DFT results

Crystal	Symmetry	System	Functional	Atomic volume [Å3/atom]	experimental value
Co2YGe2	I4/mmm, No. 139	-	DFT-r2SCAN	15.5	-
ZnPbS2	Pmn21, No. 31	under an applied pressure of 1 GPa	rVV10	25.1	-
lanthanum tungsten nitride	Pm, No. 6	-	rev-vdW-DF2	12.9	-
Hf2Si3Ge5	R3m, No. 160	-	DFT-r2SCAN	24.0	-
Zn2Cu3Y	Cmmm, No. 65	-	DFT-HSE06	15.9	-
SnPbSeTe	C2	-	SCAN	31.4	-
BaH2CdO2Cl2	P3m1, No. 156	-	TPSS	18.4	-
In3Ga3Sb2As2P2	Cm	-	PET-MAD-S 1.6 (machine-learned potential)	26.5	-
dihafnium nitride	I41/amd, No. 141	-	DFT-HSE06	15.6	-
IrCu	P4/nmm	-	MS0	12.6	-
Zr3CuN4	I4/mmm, No. 139	-	DFT-PBEsol	11.5	-
Zn2Cd3PbSe6	Cm, No. 8	-	r²SCAN+SOC	27.1	-
MoHfS3Te	P3m1, No. 156	-	rVV10	21.9	-
HgTe	F-43m	-	B3PW91	35.8	volume = 33.70 Å³/atom (diffraction)
Ba3Lu4O9	R3	+1.5% uniaxial strain along [1-100]	DFT-PBEsol	16.0	unstrained Ba3Lu4O9 (R3): volume = 16.24 Å³/atom (diffraction)
MgLa2GeO6	R-3	+3% uniaxial strain along [11-20]	r²SCAN+D3(BJ)	11.8	-